DFT results

PdAu [No. 166] (+1.2% [1-100] uniaxial strain) was studied in EAM (force field), where its average volume per atom equals 15.9 Å^3/atom.
GeSi2 [No. 119] (+2% [001] uniaxial strain, lateral dimensions fixed) was studied in GFN1-xTB (tight binding), where its effective mass of electrons equals 0.33 mₑ.
YScGa4N6 [Cm] (+0.8% biaxial strain in the (100) plane) was studied in B3LYP, where its calculated energy gap equals 4.25 eV.
MgNi3CuP10 [R3m] was studied in PBE, where its formation enthalpy equals -0.13 eV/atom.
Within PBE, Ag2ClF [No. 123] is found to have a formation enthalpy of -0.68 eV/atom.
Within PW91, MnP-type FeP [No. 62] (+3.38% shear deformation between [010] and [001]) (remark: doubtful) is found to have a N(E) within ~0.2 eV of EF of 0.287 states/eV per atom.
Within PBE+D3, Nowotny–Juza LiZnN (under biaxial strain of +1.6% in the (110) plane) is found to have a calculated lowest direct band-gap energy E_dir of 0.556 eV. Measurements on unstrained LiZnN (F-43m) find a band gap of 1.98 eV (photoacoustic spectroscopy).
ScNbO4 [No. 115] was studied in AM05, where its formation enthalpy equals -2.93 eV/atom.
monoclinic HfO2 [No. 14] was studied in PBE, where its effective mass of electrons equals 1.48 mₑ.
Within LDA (VWN), GdRu4Ga8 [No. 139] (under biaxial strain of +3% in the (001) plane) is found to have a net spin moment of 0.48 Bohr magnetons per atom.
HfSi5N8 [No. 6] (under biaxial strain of +1.2% in the (001) plane) was studied in GFN1-xTB (tight binding) (remark: doubtful), where its effective mass of electrons equals 4.81 mₑ.
CoNi5Al6 [P2/m] was studied in PBE, where its N(E) within ~0.4 eV of EF equals 0.500 states/eV per atom, its spin polarization P close to the Fermi level equals -1.87 % and its maximum local spin moment equals 0.344 μB.
BaPbZr2O6 [No. 225] was studied in MACE-MPA-0+D3(BJ) (machine-learned potential), where its polycrystalline shear modulus in the Voigt-Reuss-Hill approximation equals 83.63 GPa, its Young's modulus (Voigt–Reuss–Hill average) equals 214.2 GPa, its stiffness matrix element C11 equals 308.1 GPa, its stiffness matrix element C12 equals 89.80 GPa, its stiffness matrix element C44 equals 69.91 GPa and its Poisson's ratio (Voigt–Reuss–Hill average) equals 0.280.
Within r²SCAN, In2Ga3P2As3 [No. 44] is found to have an effective mass of electrons of 0.06 mₑ.
AgCu2Sn [No. 166] (at 4.5 GPa) was studied in PBEsol, where its average volume per atom equals 14.9 Å^3/atom.
Within r²SCAN, Sn3Ge3N8 [No. 174] is found to have an average volume per atom of 14.3 Å^3/atom.